[hybrid DFT (HSE06)] V4PdZn [P4/mmm]: calculated band gap = 0.00 eV
[DD-RSH-CAM] NaBaIrH6 [F-43m]: calculated band gap = 6.11 eV
[hybrid DFT (HSE06)] W2SO5 [P4mm], +1% (110) biaxial strain: volume = 19.6 Å³ per atom
[DFT (r2SCAN)] Pb4CdSTe4 [R-3m], +2% uniaxial strain along [1-100]: calculated band gap = 0.75 eV
[hybrid DFT (HSE06)] CsRbNa2BrCl3 [Cm]: lowest optical phonon at the zone centre (negative if imaginary) = 48.64 cm⁻¹
[r2SCAN+SOC] Lu2AlSi2 [Immm]: formation energy = -0.74 eV per atom
[revPBE0] LiNbIrTl [F-43m]: calculated smallest direct gap = 2.231 eV
[HSE06+D3(BJ)] Hf2ZrS6 [P-31m] (remark: doubtful: it includes the strain energy of another functional's geometry): energy of mixing from HfS2 and ZrS2 in the P-3m1 structure = 0.628 meV/atom
[optB86b-vdW] Li6Ag2B [Fm-3m]: formation energy = 0.18 eV per atom
[hybrid DFT (HSE06)] L12 Fe3Ge, +0.8% (001) biaxial strain: volume = 12.9 Å³ per atom [measured: unstrained Fe3Ge (P63/mmc): volume = 12.21 Å³/atom (diffraction)]
[DFT (PBEsol)] ordered CuIn0.5Al0.5Se2 [I-4], +1.5% (001) biaxial strain: lowest optical phonon at the zone centre (negative if imaginary) = 57.81 cm⁻¹
[B1WC] Al2PSb [Pmn21], on the lattice of Ga2PSb: calculated smallest direct gap = 1.281 eV